{"formula": "monoclinic C4HfTa3", "sg": "C2/m, #12", "xc": "PBEsol", "average volume per atom [A^3/atom]": 11.2}
{"formula": "tetragonal InN3ScY", "sg": "I4mm, #107", "case": "ε_biax = +1% in the (100) plane", "xc": "PBEsol", "hole effective mass mh* harmonically averaged over directions [m₀]": 0.375, "energy difference ΔE with respect to the unstrained lattice [meV/atom]": 2.923, "average in-plane normal stress (+ tensile, − compressive) [GPa]": 3.588}
{"formula": "CdI2-type SiS2", "sg": "P-3m1", "xc": "PET-OMAD-S+D3(BJ) (machine-learned potential)", "formation energy per atom [eV atom⁻¹]": -0.82, "measured": "SiS2 (Ibam): formation enthalpy = -250 kJ/mol (298 K, thermochemical tables)"}
{"formula": "rhombohedral ordered Mg0.5Zn0.5O", "sg": "R-3m, #166", "case": "-3% uniaxial strain parallel to [0001]", "xc": "PBEsol", "average volume per atom [A^3/atom]": 9.4}
{"formula": "W2TaSi3", "sg": "Cm", "xc": "r2SCAN", "formation energy per atom [eV atom⁻¹]": -0.23}
{"formula": "CuPt-ordered In0.5Ga0.5P", "case": "ε_biax = +3% in the (0001) plane", "xc": "PBEsol", "length of lattice vector a [Å]": 4.119, "c [Å]": 19.37, "D_calc [g/cm3]": 4.313, "average nearest-neighbor distance [Å]": 2.428, "shortest In nearest-neighbour distance [Å]": 2.533, "distance from In to its farthest first-shell neighbor [Å]": 2.549}
{"formula": "Ba2SrSi6N2O12", "sg": "P3", "case": "at 12 GPa", "xc": "PBE", "hole effective mass mh* harmonically averaged over directions [m₀]": 1.963}
{"formula": "rock-salt CaO", "sg": "Fm-3m", "case": "at 9 GPa", "xc": "PBE+D3(BJ)", "theoretical minimum direct band gap [eV]": 3.944, "measured": "CaO (Fm-3m) at ambient pressure: smallest direct gap = 7.08 eV (assigned to Γ though others put the least direct gap at X, at an unstated temperature)"}
{"formula": "orthorhombic Ag3Cu2NiSn2", "sg": "Pmm2, #25", "xc": "r2SCAN+rVV10", "theoretical E_gap [eV]": 0.00}
{"formula": "RhCo", "sg": "R-3m", "xc": "MS2", "remark": "doubtful: it includes the strain energy of another functional's geometry", "total-energy difference E − E_P-6m2 [meV/atom]": 30.10}
{"formula": "tetragonal ordered Sr0.5Ca0.5Te", "sg": "P4/mmm, #123", "xc": "r2SCAN", "average volume per atom [A^3/atom]": 35.2}
{"formula": "NbW3S7Se", "sg": "P3m1", "xc": "GFN1-xTB (tight binding)", "average volume per atom [A^3/atom]": 17.1}
{"formula": "rhombohedral zinc germanium nitride", "sg": "R3m, #160", "case": "+1% uniaxial strain parallel to [0001]", "xc": "PBEsol", "length of lattice vector a [Å]": 3.177, "c [Å]": 15.91, "D_calc [g/cm3]": 5.945, "average nearest-neighbor distance [Å]": 1.875, "shortest Zn nearest-neighbour distance [Å]": 1.962, "distance from Zn to its farthest first-shell neighbor [Å]": 2.099}
{"formula": "fcc nickel", "case": "under an applied pressure of 4.5 GPa", "xc": "SevenNet-0 (machine-learned potential)", "enthalpy relative to hcp [meV/atom]": -3.660}
{"formula": "rhombohedral Cu3Zn2", "sg": "R-3m, #166", "xc": "PBEsol", "electronic DOS in a window of about ±0.2 eV centered on the Fermi energy [states/eV per atom]": 0.267}
{"formula": "α-magnesium", "xc": "SCAN", "electronic DOS in a window of about ±0.2 eV centered on the Fermi energy [states/eV per atom]": 0.393}
{"formula": "tetragonal Ga2Li2Sr", "sg": "I4/mmm, #139", "case": "ε_biax = +1% in the (001) plane", "xc": "PET-OMat-S (machine-learned potential)", "energy difference ΔE with respect to the unstrained lattice [meV/atom]": 0.751, "average in-plane normal stress (+ tensile, − compressive) [GPa]": 0.541}
{"formula": "Hf4ZrO10", "sg": "C2/m", "xc": "LDA", "theoretical minimum direct band gap [eV]": 3.538}
{"formula": "hexagonal BrCl2Na3", "sg": "P-6m2, #187", "xc": "SevenNet-0 (machine-learned potential)", "C44 [GPa]": 5.97}
{"formula": "LiSiNO", "sg": "Pca21", "xc": "PBE", "conduction-band effective mass [m₀]": 0.50}
{"formula": "Ir3Ni2Si10", "sg": "I4/mmm", "xc": "PBE", "formation energy per atom [eV atom⁻¹]": -0.46}
{"formula": "orthorhombic Al2O6Te", "sg": "Cmmm, #65", "xc": "HSE06@PBE", "theoretical minimum direct band gap [eV]": 2.169}
{"formula": "tetragonal Hf2O8SnZr", "sg": "I-42m, #121", "xc": "PBEsol", "formation energy per atom [eV atom⁻¹]": -3.06}
{"formula": "cotunnite-type lead fluoride", "case": "ε_biax = +3.6% in the (001) plane", "xc": "vdW-DF-cx", "conduction-band effective mass [m₀]": 0.84}
{"formula": "orthorhombic B6Cr3Ni", "sg": "Amm2, #38", "xc": "PBE", "magnetic moment per atom [μB/atom]": 0.00}
{"formula": "monoclinic AuCl4Ga", "sg": "C2/m, #12", "case": "under an applied pressure of 1 GPa", "xc": "PBE+D3(BJ)", "remark": "doubtful", "hole effective mass mh* harmonically averaged over directions [m₀]": 2.897}
{"formula": "KNa2Cl3", "sg": "Immm", "case": "+3% uniaxial strain along [100]", "xc": "AM05", "average volume per atom [A^3/atom]": 26.6}
{"formula": "trigonal ordered CuS0.5Se0.5", "sg": "P3m1, #156", "xc": "PBE", "average volume per atom [A^3/atom]": 19.0}
{"formula": "HfSi3O8", "sg": "C2", "xc": "PBE", "conduction-band effective mass [m₀]": 0.59}
{"formula": "zinc-blende silicon carbide", "xc": "PET-OMat-S (machine-learned potential)", "total-energy difference E − E_R3m [meV/atom]": -4.25}
{"formula": "delta-niobium nitride", "case": "under an applied pressure of 3 GPa", "xc": "PBEsol", "length of lattice vector a [Å]": 4.366, "D_calc [g/cm3]": 8.535, "average nearest-neighbor distance [Å]": 2.183, "shortest Nb nearest-neighbour distance [Å]": 2.183, "distance from Nb to its farthest first-shell neighbor [Å]": 2.183, "volumetric strain [%]": -0.877, "measured": "NbN (NaCl type, Fm-3m) at ambient pressure: density = 8.4 g/cm³; NbN (fcc, Fm-3m) at ambient pressure: a = 4.4 Å"}
{"formula": "Ti2CrN3", "sg": "P-3m1", "xc": "LDA", "electronic DOS in a window of about ±0.2 eV centered on the Fermi energy [states/eV per atom]": 0.487, "spin polarisation near the Fermi level [%]": 17.30, "maximum atom-resolved spin moment [Bohr magnetons]": 2.175}